Co9 Nb1 Ta1 Ti1 in Amm2, No. 38, uniaxial strain ε = +2% along [100] / SevenNet-0 (machine-learned potential) / V/N: 12 A^3/atom
ordered Sn0.25Ge0.75Te in C2/m, No. 12 / LAK (remark: doubtful: it includes the strain energy of another functional's geometry) / formation energy from the elements: 0.1 eV per atom
Cd2 S1 Te2 Zn1 in Imm2, No. 44, +2% (001) biaxial strain / PET-OMat-S+D3(BJ) (machine-learned potential) / V/N: 29 A^3/atom
Co1 Fe1 Sn2 in P6/mmm, No. 191, +3.6% (0001) biaxial strain / PBE / lattice parameter along the a axis: 5.476 Å / lattice constant c: 8.566 Å / ρ_calc: 7.886 g/cm^3 / average nearest-neighbor distance: 2.656 Å / shortest Fe–X distance (X in the first shell): 2.717 Å / longest Fe bond length in the first coordination shell: 2.738 Å
As1 Ga1 In1 P1 in Pmm2, No. 25 / PBEsol / theoretical lowest direct band-gap energy E_dir: 0.261 eV
AgBaGaF6 in P312 / PET-MAD-S 1.6 (machine-learned potential) / elastic constant C44: 24.89 GPa
V2SbTe2 in P63/mmc, on the lattice of Ni2SbTe2 / r²SCAN / net magnetic moment μ: 0.7 μB per atom
Ga1 In1 O6 Sc2 in R3, No. 146, uniaxial strain ε = -3% along [0001] / revPBE / theoretical energy gap: 3.4 eV
As3 B5 Ga1 N3 in P-6m2, No. 187 / rev-vdW-DF2 (remark: doubtful: the gap is so narrow that the bands may be inverted) / hole conductivity effective mass (directional harmonic mean): 0.183 m₀
cubic Laves phase YRh2 / CHGNet 0.3.0 (machine-learned potential) / V/N: 18 A^3/atom; vs lab value: volume = 17.29 Å³/atom (diffraction)
Ag2HCl in R-3m / PBEsol / formation energy from the elements: -0.1 eV per atom
Cd3B2Sn3C2 in P-6m2 / LDA (remark: doubtful) / DOS near EF (about ±0.2 eV): 0.254 states/eV per atom